Simulation summary

r²SCAN predicts that Mo$_{5}$Si [Cmmm] has a volume per atom of 15 Å³ per atom. GGA-PBEsol predicts that La$_{2}$YO$_{3}$ [P-3m1] (+2.4% biaxial strain in the (0001) plane) has a volume per atom of 16 Å³ per atom. r²SCAN gives Pd$_{8}$SiGe$_{3}$ [I4mm] a mean density of states in a window of roughly ±0.4 eV centred on E$_{F}$ of 0.194 states/eV per atom, a highest Gamma-point phonon wavenumber of the calculated cell of 386.1 1/cm and a ΔE$_{mix}$ vs. P4/nmm Pd$_{2}$Si and P4/nmm Pd$_{2}$Ge of 1.952 meV atom⁻¹. PET-OMat-S (machine-learned potential) gives MgZnO2 [P-3m1] (+1% uniaxial strain along [0001], other dimensions held) an E(ε) − E(0) of 0.916 meV atom⁻¹ and a uniaxial tensile stress (negative in compression) of 2.948 GPa. HSE gives Ge$_{2}$NiH$_{6}$ [P-3m1] a computed band gap of 0.0 eV. GGA-PBEsol predicts that TiCuAl$_{4}$ [Amm2] has a mean density of states in a window of roughly ±0.2 eV centred on E$_{F}$ of 0.341 states/eV per atom, an isotropic shear modulus μ (Hill approximation) of 73.74 GPa, a Hill Young's modulus E$_{H}$ of 181.8 GPa, a free-carrier plasma energy averaged over all directions of 3.929 eV, a direction-averaged ρλ of 18.16 10⁻¹⁶ Ω m² and a Poisson's ratio from the Hill-averaged bulk and shear moduli of 0.233. HSE gives TiPt2Al [Fm-3m] a mean density of states in a window of roughly ±0.2 eV centred on E$_{F}$ of 0.584 states/eV per atom and a mean magnitude of the group velocity on the Fermi surface of 5.381 10⁵ m/s. HSE gives TlGaF6 [R-3] a computed band gap of 5.0 eV. MS-B86bl predicts that strontium orthostannate (Sr$_{2}$SnO$_{4}$) [P2$_{1}$/m] has a computed band gap of 2.8 eV. In the lab, Sr2SnO4 (Cmce) shows an optical gap of 4.6 eV (roughly, at an unstated temperature, by optical absorption). HSEsol gives cubic rhenium trioxide (at 3 GPa) (remark: without LO-TO splitting) an ω$_{max}$(Γ) of 762 1/cm. PET-MAD-S 1.6 (machine-learned potential) predicts that CsTl$_{2}$NbSe$_{4}$ [I-42m] has an enthalpy of formation of -0.9 eV/atom. HSE06+D3(BJ) predicts that Y$_{2}$H$_{2}$SeS$_{3}$ [Pm] (+1.5% uniaxial strain along [010]) has a computed band gap of 2.8 eV. MS-PBEl gives Zr$_{8}$Co$_{2}$NiPd [P422] an enthalpy of formation of -0.3 eV/atom. HSE predicts that Sr$_{2}$Au [I4/mmm] has a C$_{33}$ of 35.56 GPa, a C$_{44}$ of 9.53 GPa, a Poisson's ratio from the Hill-averaged bulk and shear moduli of 0.289, an aggregate compressional wave velocity V$_{P}$ of 2.560 km/s, a polycrystalline transverse sound velocity of 1.394 km/s and a Debye characteristic temperature from elastic data of 139.3 K. M06-SX predicts that LaInSe$_{2}$ [R-3m] (on the lattice of YInSe2) has a computed band gap of 0.6 eV. EV93 predicts that Cd$_{2}$HgSeTe$_{2}$ [P3m1] has an electron effective mass of 0.06 m_e. N12 predicts that Ga$_{2}$InAsSb$_{2}$ [Imm2] (+1.5% uniaxial strain along [001]) has a frequency of the lowest Γ-point optical mode (negative values denote imaginary frequencies) of 49.22 1/cm. rVV10 gives Hf$_{3}$ZrS$_{8}$ [P-3m1] (remark: without LO-TO splitting) an ω$_{max}$(Γ) of 320 1/cm. BEEF-vdW predicts that LaNb$_{2}$Ru$_{3}$ [P4/mmm] has a volume per atom of 18 Å³ per atom. optB88-vdW predicts that MgCu$_{2}$SiS$_{4}$ [I-42m] has a computed band gap of 1.7 eV. Measurements on MgCu2SiS4 (orthorhombic, Pmn21) find a band gap of 3.2 eV. HSE gives RbNa$_{2}$H$_{2}$F [I4/mmm] an enthalpy of formation of -1.0 eV/atom. HISS predicts that TiAg2 [P4/nmm] has a volume per atom of 17 Å³ per atom. SG4 predicts that bismuth antimonate (BiSbO$_{4}$) [I4$_{1}$/a] has a frequency of the lowest Γ-point optical mode (negative values denote imaginary frequencies) of 51.37 1/cm, a ⟨ε$_{∞}$⟩ of 6.078, a n$_{∞}$ (orientational average) of 2.465 and a n$_{e}$ − n$_{o}$ of -0.027. HSE03 predicts that YRu$_{2}$GeAs [I4mm] has a computed band gap of 0.0 eV. PET-MAD-S 1.6 (machine-learned potential) predicts that InGaBSb$_{3}$ [Cm] has an enthalpy of formation of 0.1 eV/atom. GGA-PBEsol gives AgAlSiS$_{4}$ [I-4] a C$_{13}$ of 35.78 GPa, a C$_{33}$ of 62.20 GPa, a C$_{44}$ of 32.81 GPa, a Poisson's ratio from the Hill-averaged bulk and shear moduli of 0.266, an aggregate compressional wave velocity V$_{P}$ of 4.695 km/s and a polycrystalline transverse sound velocity of 2.651 km/s. evGW0@r2SCAN predicts that Sb$_{2}$Te$_{5}$ [Fdd2] has a computed band gap of 0.9 eV. GGA-PBEsol gives NbHf$_{3}$C$_{4}$ [Pmmm] a volume per atom of 12 Å³ per atom. rVV10 predicts that Ge$_{2}$BiSbTe$_{5}$ [R3m] has a frequency of the lowest Γ-point optical mode (negative values denote imaginary frequencies) of 23.11 1/cm. mTASK gives SbVO4 [I41/amd] a hole effective mass m$_{h}$* harmonically averaged over directions of 0.437 m_e. SevenNet-l3i5 (machine-learned potential) predicts that MgYCu$_{2}$ [Fm-3m] has a bulk elastic modulus of 72 GPa. OFR2 predicts that AuSnAs [R3m] has a hole effective mass m$_{h}$* harmonically averaged over directions of 0.245 m_e.